Calculated properties

Compound	Symmetry	Case	Method	Volume [Å³/atom]	experiment
orthorhombic Cu₂SiS₂Te	No. 44	under 12 GPa	DFT-PBEsol	17.5	-
trigonal calcium tin telluride (CaSn₂Te₃)	No. 164	-	TPSS	32.9	-
hexagonal NbRu₇ intermetallic	No. 187	-	SevenNet-0 (machine-learned potential)	14.5	-
CuPS3	P42/mnm	+1.2% uniaxial strain along [001]	DFT-r2SCAN	21.1	-
cubic W₂Rh intermetallic	No. 227	-	DFT-PBEsol	15.9	-
orthorhombic C₃Si	No. 51	-	r²SCAN+SOC	8.0	-
tetragonal silicon(IV) oxide	No. 87	-	SevenNet-0+D3(BJ) (machine-learned potential)	9.5	SiO2 (P3221): volume 12.54 Å³/atom (diffraction)
triclinic LaSeO₃F	No. 2	-	mBEEF	19.6	-
orthorhombic CaLaPd intermetallic	No. 63	-	DFT-PBEsol	30.2	-
monoclinic KCP	No. 9	-	MACE-MPA-0 (machine-learned potential)	29.9	-
trigonal SnSi₅C₆	No. 156	-	GFN1-xTB (tight binding)	11.6	-
spinel trizirconium tetranitride	-	-	DFT-PBEsol	13.4	Zr3N4 (I-43d): volume 10.94 Å³/atom (diffraction)
cubic W₃Ru intermetallic	No. 225	-	PET-OMAD-S (machine-learned potential)	15.2	-
Hf2Nb2CN3	P4mm	-	DFT-PBEsol	11.1	-
monoclinic bismuth rhodium iodide (BiRhI₆)	No. 5	-	DFT (LDA)	34.3	-
orthorhombic MnPtNi₄ intermetallic	No. 65	uniaxial [100] strain of -0.75%	DFT-PBEsol	11.5	-